L21 MnRh2Si by DFT-HSE06 -> computed band gap 0.00 eV
LiAlTe2O8 (space group C2/m), fixed LiAlSe2O8 cell by r²SCAN+D3(BJ) -> lowest optical phonon at the zone centre (negative if imaginary) 116.2 cm⁻¹, mean electronic relative permittivity 3.617, long-wavelength refractive index (mean over directions) 1.902
GeSi10C (space group P3m1) by DFT-PBEsol (remark: without LO-TO splitting) -> highest zone-center phonon 718 cm-1
Cu3Au-type NbIr3, +2% strain applied along the [111] axis by DFT-r2SCAN -> volume 15.0 Å³/atom [measured: unstrained NbIr3 (Pm-3m): volume = 14.75 Å³/atom (diffraction)]
NaCl-type sodium bromide, P = 1.5 GPa by HSE06@PBE -> computed band gap 5.52 eV [measured: NaBr (Fm-3m) at ambient pressure: band gap = 7.1 eV]
AgSb (space group P21/m) by HISS -> computed band gap 0.00 eV
CsVSSe2 (space group P-1) by MACE-MPA-0 (machine-learned potential) -> volume 31.0 Å³/atom
GaBiS4 (space group Cmmm) by PBEsol+D3(BJ) (remark: without LO-TO splitting) -> highest zone-center phonon 310 cm-1
CrCo2 (space group Fmmm) by DFT-PBEsol (remark: doubtful: it relaxed to a cell whose proportions differ from the given one's by over 8%) -> density of states within about 0.4 eV of the Fermi level 1.480 states/eV per atom, shear modulus (Hill average) 137.1 GPa, Young's modulus (Hill average) 354.7 GPa, highest zone-centre vibration of the computed cell 310.9 cm⁻¹, Poisson's ratio (Hill average) 0.294, longitudinal speed of sound in a polycrystal 7.162 km/s
HfNbSe4 (space group P2/m) by DFT (LDA) -> density of states within about 0.2 eV of the Fermi level 0.456 states/eV per atom
SbScS2Te (space group Cm) by r²SCAN+D3(BJ) -> volume 25.9 Å³/atom
SrAg2Se2 (space group P-3m1) by DFT-r2SCAN -> density 6.166 g/cm³, mean distance to the nearest neighbour 2.817 Å, lattice constant a 4.441 Å, lattice constant c 7.273 Å, mean distance from the Se site to its 7 nearest neighbours 2.907 Å
1T-titanium disulphide, under uniaxial strain of +2% in the [11-20] direction, other dimensions fixed by r²SCAN+D3(BJ) (remark: without LO-TO splitting) -> highest zone-center phonon 370 cm-1
TaOs2In (space group Fm-3m) by DFT (LDA) -> formation energy -0.05 eV/atom
Sc4O4I3Br (space group Cm) by HSE06+D3(BJ) -> hole mass (harmonic mean over directions) 0.624 m_e, shear modulus (Hill average) 23.60 GPa, Young's modulus (Hill average) 59.79 GPa, highest zone-centre vibration of the computed cell 599.9 cm⁻¹, Poisson's ratio (Hill average) 0.267
fcc palladium, +1.6% equibiaxial strain in (110), other strain components zero by mBEEF -> density of states within about 0.2 eV of the Fermi level 2.109 states/eV per atom, mean Fermi velocity 2.923 10⁵ m/s, Drude plasma energy (mean over directions) 7.221 eV, resistivity times mean free path, ρλ (mean over directions) 4.667 10⁻¹⁶ Ω m², energy relative to the unstrained cell 8.543 meV/atom, mean in-plane stress, positive in tension 5.451 GPa [measured: unstrained Pd (Fm-3m): plasma energy = 5.67 eV (from infrared Drude fit, optical)]
TaPdCu4 (space group F-43m) by DFT-PBEsol -> formation energy -0.12 eV/atom
LuInO3 (space group P21/m), on the lattice of LuYO3 by DD-RSH-CAM+SOC -> computed smallest direct gap 4.244 eV
Fe3GaZn2 (space group P6/mmm) by HSE12 (remark: not the ground state) -> computed band gap 0.00 eV
BaAl2B2O7 (space group R32) by DFT-PBEsol -> static dielectric constant 6.0
Cu2TeI6 (space group R-3) by vdW-DF2 -> electron effective mass 0.37 m_e
NaLi2Ta3O6 (space group Cm) by r²SCAN+rVV10 -> computed smallest direct gap 2.199 eV
CdMgSSe (space group P-4m2) by GW (G₀W₀@r²SCAN) -> computed smallest direct gap 3.153 eV
CuBSSe (space group Cc) by SevenNet-l3i5 (machine-learned potential) -> shear modulus (Hill average) 39.23 GPa, Young's modulus (Hill average) 102.9 GPa, Poisson's ratio (Hill average) 0.312, longitudinal speed of sound in a polycrystal 5.405 km/s, transverse speed of sound in a polycrystal 2.826 km/s, elastic Debye temperature 376.2 K
BeSnSb2 (space group I-42d) by DFT (LDA) -> volume 26.6 Å³/atom
MgPt2Zn (space group P4/mmm) by DFT-r2SCAN -> resistivity times mean free path, ρλ (along c) 9.801 10⁻¹⁶ Ω m²
Sc3CdGa2 (space group P4/mmm) by PET-OMAD-S (machine-learned potential) -> shear modulus (Hill average) 34.08 GPa, Young's modulus (Hill average) 89.11 GPa, elastic constant C11 96.47 GPa, elastic constant C12 63.40 GPa, elastic constant C13 71.32 GPa, elastic constant C33 89.32 GPa
Mg2AgGaSe4 (space group I-42m) by SevenNet-0+D3(BJ) (machine-learned potential) -> lowest optical phonon at the zone centre (negative if imaginary) 37.56 cm⁻¹
Hg2Ge2P3Bi (space group C2) by PET-MAD-S 1.6 (machine-learned potential) -> volume 25.1 Å³/atom
BaLaRu2Ge2 (space group P4mm) by DFT-HSE06 (remark: without LO-TO splitting) -> highest zone-center phonon 266 cm-1
Ca6SeSTe4 (space group C2/m) by DFT-r2SCAN -> lowest optical phonon at the zone centre (negative if imaginary) 64.79 cm⁻¹, mean electronic relative permittivity 5.625, long-wavelength refractive index (mean over directions) 2.372
Ta3C2As (space group P63/mmc) by PET-OMat-S (machine-learned potential) -> shear modulus (Hill average) 131.3 GPa, Young's modulus (Hill average) 332.5 GPa, elastic constant C11 372.8 GPa, elastic constant C12 118.4 GPa, elastic constant C13 193.7 GPa, elastic constant C33 395.9 GPa